Calculated properties

## rhombohedral Bi₂Sr₃ (R3̄c, rhombohedral)
HSE06 results
computed direct gap E_g^dir: 1.02 eV

## tetragonal GaLi₅Se₄ (I4̄2m, tetragonal)
HSEsol results
formation energy from the elements: -1.17 eV/atom

## monoclinic NaKS₂O₇ (C2, monoclinic)
HSE06 results
V/N: 17.3 Å³/atom
measured: NaKS2O7 (P-1): volume = 14.00 Å³/atom (diffraction)

## rhombohedral LaGaB₂O₆ (R3̄c, rhombohedral)
r2SCAN results
density: 4.94 g/cm³
energy relative to competing phases: 14 meV atom⁻¹
atomization energy per atom: 6.45 eV/atom

## cubic GaPd₂Mg (Fm3̄m, cubic)
PBEsol, harmonic results
lowest zone-centre optic phonon wavenumber calculated with PBEsol (negative when imaginary): 117 cm^-1
PBEsol maximum zone-center phonon frequency without the nonanalytic term: 287 cm^-1
lowest phonon frequency at cell-doubling q-points (PBEsol, negative if imaginary): 65 cm^-1
PBEsol frequency of the most unstable phonon mode (negative, or 0 if no mode is unstable): 0 cm^-1
upper edge of the PBEsol phonon spectrum: 295 cm^-1
centroid of the PBEsol phonon density of states: 157 cm^-1

## hexagonal Fe₄YB (P6/mmm, hexagonal)
r2SCAN results
maximum magnetic moment on an individual atom: 2.80 Bohr magnetons
saturation magnetic polarisation J_s: 1.24 T
abs(P(E_F)): 6 %
ferromagnetic stabilization energy relative to the lowest competing magnetic order: 24 meV per magnetic atom

## cubic Ag₂Rb₆OS (Fm3̄m, cubic)
HSE06 results
computed VBM–CBM gap: 1.51 eV

## EuIrP (P213)
r2SCAN results
bulk modulus: 117 GPa

## orthorhombic Al₅Pr₂Si (Amm2, orthorhombic)
r2SCAN results
density: 4.41 g/cm³
energy relative to competing phases: 29 meV atom⁻¹
DOS(E_F): 0.15 per eV per atom

## spinel MgLu₂Se₄
HSE06 results
computed VBM–CBM gap: 2.26 eV

## orthorhombic AlAuLu (Pnma, orthorhombic)
r2SCAN results
density: 11.20 g/cm³
energy relative to competing phases: 6 meV atom⁻¹
atomization energy per atom: 4.62 eV/atom
DOS(E_F): 0.46 per eV per atom

## trigonal SnAg₂SrSe₄ (P3₁21, trigonal)
HSEsol results
V/N: 28.1 Å³/atom